Simulation summary

DFT-LDA run on MgV2O6 [C2/m], (110)-oriented surface, 6.5 Å film (remark: doubtful: it includes the strain energy of another functional's geometry) finished: specific surface energy = 0.7 J/m²
PBE+D3(BJ) run on rock-salt CsCl [Fm-3m], (001)-oriented surface, 13.8 Å film (remark: doubtful: it includes the strain energy of another functional's geometry) finished: specific surface energy = 0.2 J/m²
PET-OMat-S (machine-learned potential) run on Sn3Si4Ge7 [R3m] finished: formation energy per atom = 0.1 eV/atom
DFT (PBEsol) run on Ta2NbSi6 [C222] finished: density of states within about 0.2 eV of the Fermi energy = 0.370 states/eV per atom
DFT (PBE) run on ordered In0.4Al0.6As [C2] (remark: doubtful: it includes the strain energy of another functional's geometry) finished: formation energy per atom = -0.4 eV/atom
DFT (PBEsol) run on CdGeBrCl5, two-dimensional (2D) nanosheet finished: effective mass of electrons = 2.53 m_e
revPBE run on ordered Ga0.5In1.5O3 [R3], neutral In vacancy (VIn) (site 1 of 3), 40-atom cell finished: net magnetic moment of the simulation cell (spin only) = 3 μB, largest single-site spin moment (m_max) = 0.451 μB
PW91 run on CdHgZnSe3 [P3m1], (11-20)-oriented surface, 8.4 Å film (remark: doubtful: it includes the strain energy of another functional's geometry) finished: specific surface energy = 0.2 J/m²
DFT-LDA run on W2NbReS8, two-dimensional (2D) nanosheet finished: CBM depth below vacuum = 4.3 eV
PET-OMAD-S (machine-learned potential) run on Te [Pm-3m] finished: atomic volume = 31 A^3/atom; vs observed: Te (P3121): volume 33.94 Å³/atom (diffraction)
DFT (PBEsol) run on monoclinic HfO2, Sc on the Hf site (ScHf), 1 in 8 (remark: doubtful) finished: net magnetic moment of the simulation cell (spin only) = 0.215 μB, largest single-site spin moment (m_max) = 0.031 μB
DFT (PBEsol) run on Mn2Sb [P4/nmm], (100)-oriented surface, 9.7 Å film (remark: not the ground state; doubtful: the cells may differ in a second way, such as a distortion that only some of them made, so their differences needn't come from the stated change) finished: average nearest-neighbor distance = 2.506 Å, film thickness t from the outermost nuclear positions = 7.870 Å, shortest interatomic contact = 2.350 Å
r2SCAN+rVV10 run on ordered Sc0.75Al0.25N [Pm-3m] finished: atomic volume = 11 A^3/atom
DFT (PBE) run on hcp Tc [P63/mmc], (10-10) surface, 4.7 Å film finished: density of states within about 0.2 eV of the Fermi energy = 1.175 states/eV per atom
r2SCAN+D3(BJ) run on CdZnCl2Br2 [Cm], two-dimensional (2D) nanosheet, 2 layers finished: effective mass of electrons = 0.36 m_e
DFT (PBE) run on γ-CuBr, (110)-oriented surface, 4.0 Å film finished: CBM depth below vacuum = 3.3 eV
DFT (PBEsol) run on GeSi2N4 [P21/m], C on the N site (CN) (site 1 of 4), 1 in 16 finished: net magnetic moment of the simulation cell (spin only) = 1 μB, largest single-site spin moment (m_max) = 0.354 μB
SevenNet-l3i5 (machine-learned potential) run on CsTlAgTiF6 [F-43m] finished: atomic volume = 22 A^3/atom
r2SCAN meta-GGA run on tetragonal YBa2Cu3O6 (remark: doubtful) finished: density of states within about 0.4 eV of the Fermi energy = 0.235 states/eV per atom
DFT (PBEsol) run on PtIrPd2Ge2Si2 [Pm] finished: mass per unit volume = 10.97 g/cm3, average nearest-neighbor distance = 2.434 Å, cell length a = 5.598 Å, lattice parameter b = 3.561 Å, c lattice constant = 6.085 Å, lattice parameter β (conventional cell) = 90.33 deg
DFT-LDA run on PtPdNi2 [Pmmm], (110) surface, 6.5 Å film finished: theoretical band gap E_g = 0.0 eV
DFT (PBEsol) run on Nb3C2I [P-3m1], neutral B interstitial defect (B_{i}), 24-atom cell finished: maximum atomic displacement in the host lattice = 1.469 Å
HSE06@PBE run on AgTlTe [Pnma], (010) surface, 4.9 Å film finished: CBM depth below vacuum = 3.1 eV
DFT (PBEsol) run on Ba2TiMnO6 [Fm-3m], Na substituting for Ba, 1 in 8 (remark: not the ground state; doubtful) finished: substitution energy = 4.2 eV